Calculated properties

We ran r2SCAN on SrSnBr4 in P2/m, no. 10 and found that its calculated band gap is 2.86 eV.

When BaZn2GeSn in I4mm, no. 107 is calculated with HSE06, the calculated band gap is 0.00 eV.

We ran HSE06 on ordered AlAs0.25Sb0.75 in P-4m2, no. 115 (+1% uniaxial deformation along [100]) and found that its calculated band gap is 1.51 eV.

When Sc3Sb2S in Immm, no. 71 (constrained to the Sc3As2S lattice) is calculated with PBEsol, the calculated band gap is 0.00 eV.

We ran r2SCAN on InCu2Sn4 in R-3m, no. 166 (ε_biax = -2% in the (11-20) plane) and found that its calculated band gap is 0.00 eV.

When HfTiN2O in I4mm, no. 107 is calculated with PBEsol, the calculated band gap is 0.97 eV.

We ran ωB97X on Cd3BeSeTe3 in Pmm2, no. 25 (constrained to the Hg3BeSeTe3 lattice) and found that its calculated band gap is 5.80 eV.

We ran HSE06 on MgTi in Cmme and found that its calculated band gap is 0.00 eV.

We ran HSE06 on Cs2PdSe2 in Immm, no. 71 and found that its calculated band gap is 1.90 eV.

We ran r2SCAN on CaIn2TiO6 in R3, no. 146 and found that its calculated band gap is 3.37 eV.

We ran B3LYP on Li2PtO3 in C2/m, no. 12 (+1.5% uniaxial deformation along [100]) and found that its calculated band gap is 4.05 eV. In the lab, unstrained Li2PtO3 (C2/m) shows a band gap of 2.3 eV (UV-visible reflectance).

When ordered In0.25Ga0.75SbSe in Cm, no. 8 is calculated with DSH, the calculated band gap is 1.75 eV.

We ran BEEF-vdW on D019 WIr3 in P63/mmc, no. 194 and found that its calculated band gap is 0.00 eV.

We ran LAK on KPbSb in P63mc and found that its calculated band gap is 0.53 eV.

When Hf3C2P in P-3m1, no. 164 is calculated with HSE12s+SOC, the calculated band gap is 0.00 eV.

We ran r2SCAN+D3(BJ) on Y2H2Te3Se in Pm and found that its calculated band gap is 0.94 eV.

When Ba5SrS2Se4 in C2/m is calculated with HSE06, the calculated band gap is 2.88 eV.

When SiTe in Cmc21, no. 36 (ε_biax = -2% in the (010) plane) is calculated with r2SCAN+D3(BJ), the calculated band gap is 0.60 eV. Measurements on unstrained SiTe (amorphous) find an optical gap of 1.24 eV (mobility edge to mobility edge transition, pump-probe reflectivity).

When ordered Mg0.5Zn0.5S in I-42d, no. 122 (+3% uniaxial deformation along [110]) is calculated with HISS, the calculated band gap is 4.38 eV.

We ran GW (G0W0 from r2SCAN) on ordered SrTe0.25Se0.75 in R-3m, no. 166 and found that its calculated band gap is 3.17 eV.

When CdZn5Te6 in P3m1, no. 156 is calculated with WC, the calculated band gap is 0.79 eV.

We ran evGW0@r2SCAN on ordered Au2Sn0.5Si0.5S3 in Cm, no. 8 and found that its calculated band gap is 2.35 eV.

We ran PBEsol on Mn3SnAs in P-4m2, no. 115 and found that its calculated band gap is 0.00 eV.

When MgCu2SnOSe3 in Cm, no. 8 is calculated with HSE06, the calculated band gap is 0.61 eV.

We ran HSE06 on Nb2WMoC4 in Cm and found that its calculated band gap is 0.00 eV.

When ordered Sc0.5Al0.5N in P-4m2, no. 115 (ε_biax = +2% in the (001) plane) is calculated with LC-ωPBE, the calculated band gap is 8.44 eV.

When InGa2P2Sb in Cm, no. 8 is calculated with HSE06, the calculated band gap is 1.15 eV.

When Mg2AuAg in P4/mmm, no. 123 is calculated with HSE06, the calculated band gap is 0.00 eV.

When TlSe-type In0.5Ga0.5Te (ε_biax = -2% in the (110) plane) is calculated with WC, the calculated band gap is 0.00 eV.

When LaPbSbO6 in P312, no. 149 is calculated with PBEsol+D3, the calculated band gap is 2.24 eV.

When ordered Sc0.5In0.5N in P3m1, no. 156 (12 GPa) is calculated with PBEsol, the calculated band gap is 0.54 eV.

We ran SOGGA on Ba4Ge3O10 in I4/mmm, no. 139 (constrained to the Ba4Sn3O10 lattice) (remark: doubtful: the gap is so narrow that the bands may be crossed or inverted) and found that its calculated band gap is 0.03 eV.